Calculated properties

Calculations on alpha-Sn (Fd-3m) with PBEsol yield a bulk elastic modulus of 42 GPa. Measurements on it find a bulk modulus of 42.6 GPa (α (diamond cubic)).

With PBEsol, we obtain for Zr3Sn3N8 (R-3m) (remark: doubtful) a hole effective mass (harmonic mean over directions) of 0.665 m0.

With GFN1-xTB (tight binding), we obtain for willemite-II silicon nitride (+2.4% biaxial strain in the (111) plane) an electron effective mass m* of 0.81 m0. Experiment gives Si3N4 (amorphous) an electron mass of 0.5 m_e (film, approximate value).

With HSE06, we obtain for GeTi2O6 (C2) (on the lattice of HfTi2O6) a theoretical band gap of 4.81 eV.

With PET-OMat-S (machine-learned potential), we obtain for SnSiO4 (C2) (-3% uniaxial strain along [001]) a volume of 18.3 Å3/atom.

With PBEsol, we obtain for AlCu (R-3m) a volume of 13.3 Å3/atom. Experiment gives AlCu (C2/m) a volume of 14.03 Å³/atom (diffraction).

With PBEsol, we obtain for Co3NiSi4 (R3) (-4.5% uniaxial strain along [1-100], other dimensions held) a mean nearest-neighbour (NN) spacing of 2.260 Å, a smallest first-neighbour distance of silicon of 2.225 Å and a distance from Si to its farthest first-shell neighbor of 2.753 Å.

Calculations on Pt4Pd (R-3m) (+1.6% biaxial strain in the (0001) plane, other dimensions held) with PET-MAD-S 1.6 (machine-learned potential) yield an elastic strain energy of 10.18 meV per atom and an average in-plane stress (tensile positive) of 6.397 GPa.

With PBEsol, we obtain for Ni2Cu3Al2 (R3m) (-3% biaxial strain in the (0001) plane) a lattice parameter a of 2.549 Å, a lattice parameter c of 42.62 Å, a mass density of 7.520 g/cc, a mean nearest-neighbour (NN) spacing of 2.468 Å, a smallest first-neighbour distance of aluminum of 2.433 Å and a distance from Al to its farthest first-shell neighbor of 2.570 Å.

With PBEsol, we obtain for NaBaCeAsO6 (F-43m) (remark: without LO-TO splitting) a highest Γ-point phonon frequency of 757 cm^-1.

Calculations on B-tantalum pentoxide (+2.25% biaxial strain in the (010) plane, other dimensions held) with PBEsol (remark: doubtful) yield an electron effective mass m* of 1.29 m0.

With r2SCAN, we obtain for Sr2IrO2S2 (Imm2) (remark: doubtful: it includes the strain energy of another functional's geometry) a ΔH_f of -1.65 eV per atom.

With Stillinger-Weber (force field), we obtain for an isolated sheet of WMoSe4 (+2.25% uniaxial strain along a shortest lattice vector, other dimensions held) an elastic strain energy of 5.743 meV per atom and a uniaxial membrane stress (negative in compression) of 2.567 N/m.

With MACE-MPA-0+D3(BJ) (machine-learned potential), we obtain for GeSiN2 (P3m1) a ΔH_f of -0.55 eV per atom.

With PBE, we obtain for Ti3SnS8 (P-4m2) (at 20 GPa) a volume of 16.3 Å3/atom.

Calculations on CrMoN2 (P4/mmm) with MACE-MPA-0 (machine-learned potential) yield an elastic modulus C11 of 242.6 GPa, an elastic modulus C12 of 263.9 GPa, an elastic modulus C13 of 72.24 GPa, an elastic modulus C33 of 440.2 GPa and an elastic modulus C44 of -9.88 GPa.

With PBEsol, we obtain for magnesium scandium sulfide (Fd-3m) (-1.5% biaxial strain in the (001) plane) an elastic strain energy of 2.251 meV per atom and an average in-plane stress (tensile positive) of -1.103 GPa.

With rVV10, we obtain for WTe3O12 (Pmm2) (remark: doubtful: the average over energy may be far from the value at the Fermi level itself, and can even change the other way) a DOS near E_F (about ±0.4 eV) of 0.268 states/eV per atom.

Calculations on GeSiAs2Cl2 (C2) with PBE+D3(BJ) yield a theoretical minimum direct energy gap of 1.182 eV.

With revPBE, we obtain for NaYGe2O6 (P4/mmm) a hole effective mass (harmonic mean over directions) of 1.820 m0.

Calculations on BaSeO4 (F-43m) with HSE06@PBE yield a theoretical minimum direct energy gap of 5.272 eV.

Calculations on TaWMo2Se8 (P3m1) with MACE-MPA-0 (machine-learned potential) (remark: doubtful: it includes the strain energy of another functional's geometry) yield a ΔH_f of -0.67 eV per atom.

Calculations on ZnGeSi2N4 (I-4) (at 8 GPa) with PBEsol yield a DOS near E_F (about ±0.2 eV) of 0.101 states/eV per atom.

With PBE, we obtain for Ni2InBi (Pmn21) a DOS near E_F (about ±0.2 eV) of 0.594 states/eV per atom.